Simulation summary

## Ti2ZrHfSi4 (Pmmm)
DFT (PBEsol) results
volume: 15.8 Å³ per atom

## MnNiAsBr (P3m1), at 16 GPa
PET-OMat-S (machine-learned potential) results
volume: 14.7 Å³ per atom

## Sr2HfTiO6 (Fm-3m)
PET-OMat-S (machine-learned potential) results
volume: 13.2 Å³ per atom

## body-centered cubic gold
EAM (force field) results
volume: 17.3 Å³ per atom
observed: Au (Fm-3m): volume = 16.88 Å³/atom (293 K, diffraction)

## AlBN2 (P3m1), under biaxial strain of -3% in the (0001) plane
DFT (PBEsol) results
volume: 7.7 Å³ per atom

## CdHgSeTe (Pmm2)
PET-OMat-S (machine-learned potential) results
volume: 33.5 Å³ per atom

## silicon dioxide (I4/mmm)
SevenNet-0 (machine-learned potential) results
volume: 17.8 Å³ per atom
observed: SiO2 (P3221): volume = 12.55 Å³/atom (diffraction)

## AlInB2Sb4 (Cm), under biaxial strain of -1% in the (001) plane
DFT (PBEsol) results
volume: 24.2 Å³ per atom

## VTiZrN3 (P3m1), under biaxial strain of -2% in the (11-20) plane
DFT (PBEsol) results
volume: 9.6 Å³ per atom

## CdGeO2I2 (Pmm2)
DFT-LDA results
volume: 21.2 Å³ per atom

## Ta2LiRbO6 (Fm-3m), 2.5 GPa
DFT (PBEsol) results
volume: 12.5 Å³ per atom

## HfZrO4 (Pmmn), at 3 GPa
PET-OMAD-S+D3(BJ) (machine-learned potential) results
volume: 10.6 Å³ per atom

## NiCo2Si6 (P-3m1), under biaxial strain of +2.4% in the (11-20) plane
GFN1-xTB (tight binding) results
volume: 14.3 Å³ per atom

## ordered Al1.5Ga0.5S3 (R3)
WC results
volume: 17.7 Å³ per atom

## IrMgAs2 (R3m), 6 GPa
DFT (PBE) results
volume: 22.3 Å³ per atom

## HfNiGe2Si2 (F222), at 1.5 GPa
PET-OMat-S (machine-learned potential) results
volume: 15.4 Å³ per atom

## Ni2InBi (P4mm), at 12 GPa
DFT (PBE) results
volume: 16.7 Å³ per atom

## tetragonal SBT, 2 GPa
r2SCAN meta-GGA results
volume: 13.3 Å³ per atom
observed: SrBi2Ta2O9 (I4/mmm) at ambient pressure: volume = 13.85 Å³/atom (diffraction)

## LaNdO3 (P3m1), +0.8% biaxial strain in the (0001) plane
SevenNet-l3i5 (machine-learned potential) results
volume: 16.3 Å³ per atom

## TiSiN2O (Cc)
SevenNet-l3i5 (machine-learned potential) results
volume: 14.4 Å³ per atom

## B2NP (R3m), +1.5% biaxial strain in the (0001) plane
GFN1-xTB (tight binding) results
volume: 9.2 Å³ per atom

## zirconium orthosilicate (P2)
DFT (PBEsol) results
volume: 16.9 Å³ per atom
observed: ZrSiO4 (I41/amd): volume = 10.94 Å³/atom (diffraction)

## Zn5PbS6 (P3m1)
DFT (PBE) results
volume: 22.1 Å³ per atom

## GaInY2O6 (P-6m2), 12 GPa
DFT (PBE) results
volume: 12.7 Å³ per atom

## CrZrNbN3 (P3m1)
DFT (PBE) results
volume: 10.6 Å³ per atom

## Ag2Cu2Al (Immm)
EAM (force field) results
volume: 15.2 Å³ per atom

## chromium metal (Im-3m)
DFT (PBEsol) results
volume: 11.1 Å³ per atom
observed: volume = 11.99 Å³/atom (diffraction)

## Nb3MoCo12 (P4/mmm)
DFT (PBE) results
volume: 11.8 Å³ per atom

## ZrMoN2 (P-6m2), -0.75% biaxial strain in the (0001) plane
PET-MAD-S 1.6 (machine-learned potential) results
volume: 11.0 Å³ per atom

## Cu7AgO4 (P2/m)
DFT (PBEsol) results
volume: 13.1 Å³ per atom

## Sn2NiAg5 (Pmm2), uniaxial [001] strain of +0.8%
DFT-LDA results
volume: 16.7 Å³ per atom

## VGaC2 (P63mc)
DFT (PBE) results
volume: 12.5 Å³ per atom